First-principles data

Li3NbO4 (I4/mmm), at 1.5 GPa; GGA-PBEsol; V/N: 9 Å3/atom; vs experiment: Li3NbO4 (C2/m) at ambient pressure: volume 9.39 Å³/atom (20 K, diffraction)
Pt2Cu3Ni3 (Fmmm); GGA-PBEsol; V/N: 12 Å3/atom
Sr$_{2}$AgZn (Fm$\bar{3}$m); MACE-MPA-0 (machine-learned potential); V/N: 31 Å3/atom
nickel germanide (NiGe) (P2$_{1}$3); MACE-MPA-0 (machine-learned potential); V/N: 13 Å3/atom; vs experiment: NiGe (Pnma): volume 13.40 Å³/atom (diffraction)
InGaS$_{2}$ (I4/mcm); HISS; V/N: 23 Å3/atom
C15 YIr$_{2}$ (Fd$\bar{3}$m); r²SCAN; V/N: 18 Å3/atom; vs experiment: volume 17.75 Å³/atom (diffraction)
monoclinic hafnia (P2$_{1}$/c), at 6 GPa; r²SCAN; V/N: 11 Å3/atom; vs experiment: HfO2 (P21/c) at ambient pressure: volume 11.53 Å³/atom (diffraction)
Cd$_{3}$Zn$_{2}$Se$_{2}$Te$_{3}$ (Imm2), +2% biaxial strain in the (010) plane; GGA-PBEsol; V/N: 30 Å3/atom
Hg$_{2}$Br$_{3}$I (Pmm2); PET-OMAD-S+D3(BJ) (machine-learned potential); V/N: 32 Å3/atom
CdHg$_{5}$Te$_{6}$ (P3m1), +1.6% uniaxial strain along [0001]; GGA-PBEsol; V/N: 35 Å3/atom
Sc$_{3}$Se$_{2}$Te$_{2}$ (C2/m); r2SCAN+D3(BJ); V/N: 25 Å3/atom
BeCu$_{2}$GeS$_{4}$ (I$\bar{4}$2m); HSE; V/N: 17 Å3/atom
pyrite-type GeN2 (Pa-3); LDA; V/N: 8 Å3/atom
MgYAlSn2 (P3m1); HSE03; V/N: 26 Å3/atom
Ga5As3Sb2 (Imm2); r²SCAN; V/N: 25 Å3/atom
Sc$_{4}$PdNi$_{2}$Cu (R$\bar{3}$m), +1% biaxial strain in the (10-10) plane; vdW-DF-C09; V/N: 16 Å3/atom
Na$_{2}$InGaH$_{4}$ (Amm2), +1.6% uniaxial strain along [001]; r²SCAN; V/N: 16 Å3/atom
HfTa2Pt2S10 (C2/m), -1.5% biaxial strain in the (100) plane; r2SCAN+D3(BJ); V/N: 20 Å3/atom
VTa2B2 (P4/mbm); r²SCAN; V/N: 12 Å3/atom
famatinite Cu$_{3}$SbS$_{4}$ (I$\bar{4}$2m), -1% uniaxial strain along [100]; GGA-PBEsol; V/N: 19 Å3/atom; vs experiment: unstrained Cu3SbS4 (I-42m): volume 19.55 Å³/atom (diffraction)
CSi$_{3}$ (P$\bar{6}$m2); GFN1-xTB (tight binding); V/N: 16 Å3/atom
ScLiSe2 (R3m); PET-OMAD-S (machine-learned potential); V/N: 22 Å3/atom
SnSi$_{7}$ (Pmm2); PET-OMat-S (machine-learned potential); V/N: 22 Å3/atom
Ti2N2O (I4/mmm); GGA-PBEsol; V/N: 14 Å3/atom